First-principles data

1. KInCl4 (No. 82): AK13 mean electronic relative permittivity 2.218, long-wavelength refractive index (mean over directions) 1.489, birefringence (extraordinary less ordinary index) -0.011
2. KRhSe2 (No. 160), +3% biaxial strain in the (0001) plane: PBEsol lowest optical phonon at the zone centre (negative if imaginary) 96.51 cm⁻¹
3. Mn2FeIn (F-43m): PET-OMat-S (machine-learned potential) (remark: not the ground state; without LO-TO splitting) top optical phonon 250 cm⁻¹
4. Sc3MoSn2N2 (No. 156): r²SCAN energy of formation -1.10 eV per atom
5. yttrium nickel borocarbide (No. 139), -2.4% biaxial strain in the (100) plane: LDA density of states within about 0.2 eV of the Fermi level 0.433 states/eV per atom
6. Li5AgCu4 (No. 65), -0.75% uniaxial strain along [100]: r²SCAN (remark: without LO-TO splitting) top optical phonon 448 cm⁻¹
7. zirconium sulfocarbide MAX phase, -3% biaxial strain in the (10-10) plane: PET-OMat-S (machine-learned potential) energy relative to the unstrained cell 31.34 meV/atom, mean in-plane stress, positive in tension -10.92 GPa
8. ordered NiSn1.25Ge0.75 (No. 215): r²SCAN energy of formation -0.09 eV per atom
9. SnSi2Ge3 (No. 119): r2SCAN-L volume 23.8 Å³ per atom
10. Ru2AuAl3 (No. 65): vdW-DF3-opt1 volume 14.0 Å³ per atom
11. Ti4C2GeZn (No. 187), on the lattice of Ti4C2GeSn: PBEsol resistivity from phonons at 300 K (in the basal plane) 18.40 μΩ cm, resistivity from phonons at 300 K (along c) 146.5 μΩ cm, electron-phonon coupling constant λ 0.342, electrons' mean free path at 300 K 7.811 nm
12. ScNiCoIn (F-43m): PET-OMat-S (machine-learned potential) (remark: without LO-TO splitting) top optical phonon 243 cm⁻¹
13. Sr3Zn3BiAs2H3 (No. 146): r2SCAN+SOC volume 19.9 Å³ per atom
14. CaRh2TlGe (No. 107), at 5 GPa: OFR2 volume 18.9 Å³ per atom
15. CsAgAsCl6 (No. 5), +1% uniaxial strain along [001], other dimensions held: SCAN+rVV10 computed band gap 0.00 eV
16. CaGa2Te4 (No. 111): PET-OMat-S (machine-learned potential) lowest optical phonon at the zone centre (negative if imaginary) 43.35 cm⁻¹
17. ordered InAs0.8Sb0.2 (No. 160), at 0.5 GPa: PBEsol lowest optical phonon at the zone centre (negative if imaginary) 26.40 cm⁻¹
18. Hf2V3Ni (R-3m): r²SCAN (remark: without LO-TO splitting) top optical phonon 310 cm⁻¹
19. RhPdAg4 (No. 47): PBEsol net moment 0.09 μB per atom
20. ordered Hg0.4Zn0.6Se0.8Te0.2 (No. 160): r2SCAN+D3(BJ) (remark: doubtful: the gap is so narrow that the bands may be inverted) mean electron mass 0.04 electron masses
21. Ba2Rh2Zn (No. 166), -0.8% biaxial strain in the (0001) plane: r²SCAN (remark: doubtful: two programs disagree under PBEsol) energy relative to the unstrained cell 1.794 meV/atom
22. beta-Ga2O3 (C2/m): PET-OMAD-S (machine-learned potential) volume 10.6 Å³ per atom [expt.: volume 10.44 Å³/atom (273 K, diffraction)]
23. Al2NP (No. 26): r2SCAN+D3(BJ) volume 14.5 Å³ per atom
24. Hf3Te (No. 221): HSE06 computed band gap 0.00 eV